Calculated properties

Crystal  Space group  Case  Functional  Remark  Calculated smallest direct gap [eV]  lab value
HfSeO  -  2D slab, +1% biaxial strain in its plane  HSE06@PBE  -  2.778  -
SnSi3  R3m  +3% biaxial strain in the (0001) plane  GW (G₀W₀@PBE)  doubtful: the step to a band edge, which was taken from another method's bands, may not hold here  0.465  -
Al<sub>3</sub>BAs<sub>4</sub>  P-43m  -  r2SCAN+D3(BJ)  -  1.452  -
zinc-blende copper(I) bromide  -  -  GW (G₀W₀@LDA)  -  1.379  band gap = 3.07 eV (1.6 K)
Li<sub>2</sub>BiAsF<sub>12</sub>  P-1  +1% uniaxial strain along [001]  PBE  -  2.764  -
Y2Sc5InN8  Cmmm  +2.25% shear strain between [010] and [001]  HSE06  -  1.451  -
layered LiCoO2  R-3m  +3% uniaxial strain along [0001]  GLLB-SC  -  2.609  -
SnGeSiN<sub>4</sub>  Pm  -3.6% biaxial strain in the (100) plane  HSE06@PBE  -  2.944  -